Computed values

Nb3SeS5 (R3) was studied in GFN1-xTB (tight binding) (remark: doubtful: it relaxed to a cell whose proportions differ from the given one's by over 8%; without LO-TO splitting), where its highest phonon wavenumber at q = 0 (without LO–TO splitting) equals 350 cm-1.

B2Ga4As3Sb3 (P3m1) was studied in PBEsol (remark: without LO-TO splitting), where its highest phonon wavenumber at q = 0 (without LO–TO splitting) equals 566 cm-1.

Within rVV10, 1T-TaS2 (P-3m1) (+3.6% uniaxial strain along [11-20]) (remark: without LO-TO splitting) is found to have a highest phonon wavenumber at q = 0 (without LO–TO splitting) of 354 cm-1. Measurements on unstrained TaS2 (2H, P63/mmc) find a highest zone-centre phonon of 404 cm⁻¹ (single crystal, 300 K, Raman spectroscopy).

CsCl-type AuMg (+1.5% (001) biaxial strain) was studied in MACE-MPA-0 (machine-learned potential) (remark: without LO-TO splitting), where its highest phonon wavenumber at q = 0 (without LO–TO splitting) equals 180 cm-1.

Within r2SCAN, PtNiAl2 (Fm-3m) (remark: without LO-TO splitting) is found to have a highest phonon wavenumber at q = 0 (without LO–TO splitting) of 323 cm-1.

Within PET-MAD-S 1.6 (machine-learned potential), Mg3HgS3Se (Cm) (remark: without LO-TO splitting) is found to have a highest phonon wavenumber at q = 0 (without LO–TO splitting) of 343 cm-1.

Within PBEsol, delafossite CuScO2 (R-3m) (remark: without LO-TO splitting) is found to have a highest phonon wavenumber at q = 0 (without LO–TO splitting) of 600 cm-1.

Nb3IrNi2 (P4/mmm) was studied in PET-OMat-S (machine-learned potential) (remark: without LO-TO splitting), where its highest phonon wavenumber at q = 0 (without LO–TO splitting) equals 217 cm-1.

Within PBEsol, Hg2SnPbAs4 (I-42m) (remark: without LO-TO splitting) is found to have a highest phonon wavenumber at q = 0 (without LO–TO splitting) of 210 cm-1.

Within PBEsol, hexagonal-diamond Ge (P63/mmc) (+3% shear strain between [0001] and [11-20]) (remark: without LO-TO splitting) is found to have a highest phonon wavenumber at q = 0 (without LO–TO splitting) of 288 cm-1. Experiment gives unstrained Ge (4-layer polytype, P63/mmc) a highest zone-centre phonon of 299 cm⁻¹ (powder, Raman).

rhombohedral V2O3 (-2% (11-20) biaxial strain) was studied in PET-OMat-S (machine-learned potential) (remark: doubtful: it relaxed to a cell whose proportions differ from the given one's by over 8%; without LO-TO splitting), where its highest phonon wavenumber at q = 0 (without LO–TO splitting) equals 674 cm-1.

Pb5SnS4Se2 (P-3m1) was studied in r2SCAN (remark: without LO-TO splitting), where its highest phonon wavenumber at q = 0 (without LO–TO splitting) equals 228 cm-1.

Within PBEsol, V5Pt (Cmmm) (with the lattice vectors of V5Ni) (remark: without LO-TO splitting) is found to have a highest phonon wavenumber at q = 0 (without LO–TO splitting) of 329 cm-1.

Within PET-OMat-S (machine-learned potential), LaAuZn (P-6m2) (remark: without LO-TO splitting) is found to have a highest phonon wavenumber at q = 0 (without LO–TO splitting) of 156 cm-1.

Within PBEsol, In2AsSb (Pmm2) (remark: without LO-TO splitting) is found to have a highest phonon wavenumber at q = 0 (without LO–TO splitting) of 212 cm-1.

V4C3 (C2/m) was studied in PET-MAD-S 1.6 (machine-learned potential) (remark: without LO-TO splitting), where its highest phonon wavenumber at q = 0 (without LO–TO splitting) equals 713 cm-1.

CuAuCdGeS3Te (P1) (at 2 GPa) was studied in PBEsol (remark: without LO-TO splitting), where its highest phonon wavenumber at q = 0 (without LO–TO splitting) equals 366 cm-1.

Sr2HfS4 (Pbam) was studied in r2SCAN (remark: without LO-TO splitting), where its highest phonon wavenumber at q = 0 (without LO–TO splitting) equals 337 cm-1.

Within GFN1-xTB (tight binding), SnGeSi6 (Pmm2) (under an applied pressure of 2 GPa) (remark: without LO-TO splitting) is found to have a highest phonon wavenumber at q = 0 (without LO–TO splitting) of 482 cm-1.

Within EAM (force field), MgZrNi2 (Fm-3m) (applied [001]–[110] shear of +2.25%) (remark: without LO-TO splitting) is found to have a highest phonon wavenumber at q = 0 (without LO–TO splitting) of 362 cm-1.

In3AlN3As (Pmm2) was studied in r2SCAN (remark: without LO-TO splitting), where its highest phonon wavenumber at q = 0 (without LO–TO splitting) equals 552 cm-1.

PtZn2Al (P6_3/mmc) was studied in HSE06 (remark: without LO-TO splitting), where its highest phonon wavenumber at q = 0 (without LO–TO splitting) equals 356 cm-1.

TeAsBr (P3m1) was studied in PET-MAD-S 1.6+D3(BJ) (machine-learned potential) (remark: without LO-TO splitting), where its highest phonon wavenumber at q = 0 (without LO–TO splitting) equals 227 cm-1.

wurtzite MgO was studied in r2SCAN (remark: without LO-TO splitting), where its highest phonon wavenumber at q = 0 (without LO–TO splitting) equals 540 cm-1. When MgO (rocksalt, Fm-3m) is measured, the highest zone-centre phonon is 396.5 cm⁻¹ (single crystal, 295 K, infrared reflectance).